DFT results

formula  space group  system  functional  remark  result  experiment
TiTaSi4  F222  -  DFT (PBEsol)  -  average volume per atom 14.1 A^3/atom  -
wurtzite cadmium telluride  -  -  DFT (PBEsol)  -  elastic stiffness c33 70.50 GPa; elastic stiffness c44 11.42 GPa; Poisson's ratio (Voigt–Reuss–Hill average) 0.352; isotropic aggregate V$_{P}$ 3.201 km/s; transverse wave speed c$_{T}$ in a polycrystalline solid 1.531 km/s; θ$_{D}$ from the mean sound velocity 157.7 K  CdTe (F-43m): Debye temperature 161 K (calorimetric, low-temperature heat capacity); CdTe (zincblende, F-43m): Poisson's ratio 0.41, longitudinal speed of sound 3.4 km/s (300 K), transverse speed of sound 1.7 km/s (300 K)
wurtzite cadmium selenide  -  -  DFT (PBEsol)  -  density 5.624 g/cm^3; mean NN distance 2.636 Å; lattice constant a 4.308 Å; c 7.031 Å; avg. NN distance at the Cd site (4 neighbors) 2.638 Å  density 5.653 g/cm³, a = 6.05 Å
Cd2Zn3S4Se  R3m  at 0.5 GPa  PET-MAD-S 1.6 (machine-learned potential)  -  average volume per atom 22.3 A^3/atom  -
Li$_{3}$FeN$_{2}$ (lithium iron nitride)  Ibam  -  DFT (PBE)  -  lattice constant a 4.798 Å; unit-cell edge length b 9.508 Å; c 4.657 Å; density 3.273 g/cm^3; mean NN distance 1.995 Å; smallest first-neighbour distance of nitrogen 1.911 Å  a = 4.872, b = 9.677, c = 4.792 Å (powder, X-ray diffraction, on the paper's own axes)
MoNb  Pm-3m  -  DFT (PBE)  -  elastic stiffness c44 61.26 GPa; Poisson's ratio (Voigt–Reuss–Hill average) 0.335; isotropic aggregate V$_{P}$ 5.902 km/s; transverse wave speed c$_{T}$ in a polycrystalline solid 2.943 km/s; θ$_{D}$ from the mean sound velocity 383.9 K  Nb0.5Mo0.5 (alloy, bcc, Im-3m): Debye temperature 380 K (calorimetric)
GeSi7  R3  +3.38% shear strain between [1-100] and [0001]  DFT (PBE)  -  mean density of states in a window of roughly ±0.2 eV centred on E$_{F}$ 0.119 states/eV per atom  -
spinel cobalt orthosilicate  -  +2.4% biaxial strain in the (110) plane, other dimensions held  DFT (PBEsol)  -  mean NN distance 1.793 Å; smallest first-neighbour distance of cobalt 2.093 Å; d$_{max}$ from Co to its first coordination shell 2.131 Å  -
Cu$_{4}$RbTe$_{3}$  P4/mmm  +3% biaxial strain in the (001) plane  r2SCAN meta-GGA  -  average volume per atom 24.4 A^3/atom  -
stannite copper cadmium tin selenide  -  -  DFT-LDA  -  average volume per atom 23.5 A^3/atom  volume 24.26 Å³/atom (diffraction)
LiCoPO$_{4}$ (lithium cobalt phosphate)  Pnma  -  DFT-LDA  -  magnetic moment 0.43 μB per atom  saturation moment per atom 0.5143 μB (olivine, orthorhombic, along b, pulsed-field magnetization)
GeBi$_{2}$Sb$_{2}$Te$_{7}$  P3m1  +1.5% biaxial strain in the (0001) plane  HSE06@PBE  doubtful: the step to a band edge, which was taken from another method's bands, may not hold here  theoretical direct gap E$_{g}$,dir 0.368 eV  -
Pt (platinum)  -  -  DFT-LDA  -  mean density of states in a window of roughly ±0.2 eV centred on E$_{F}$ 1.726 states/eV per atom; ⟨v$_{F}$⟩ 4.468 10⁵ m/s; G$_{H}$ 66.36 GPa; modulus of elasticity (Hill average) 185.9 GPa; elastic stiffness c11 373.9 GPa; elastic stiffness c12 280.8 GPa  shear modulus 61 GPa (fcc, commercial purity), Young's modulus 168 GPa (fcc), C11 346.7 GPa (cubic, single crystal), C12 251 GPa (fcc)
Ba2NbPbO6  Amm2  -  r2SCAN meta-GGA  -  density 6.838 g/cm^3; mean NN distance 2.137 Å; lattice constant a 8.431 Å; unit-cell edge length b 6.165 Å; c 6.268 Å; avg. NN distance at the Nb site (4 neighbors) 1.885 Å  -
CdBeSi$_{2}$P$_{4}$  I-4  at 16 GPa  DFT (PBE)  without LO-TO splitting  highest optical phonon frequency at Γ 642 cm^-1  -
NiAs-type palladium antimonide  -  started as P63/mmc  r2SCAN meta-GGA  -  mean density of states in a window of roughly ±0.2 eV centred on E$_{F}$ 0.437 states/eV per atom; ⟨v$_{F}$⟩ 8.025 10⁵ m/s  -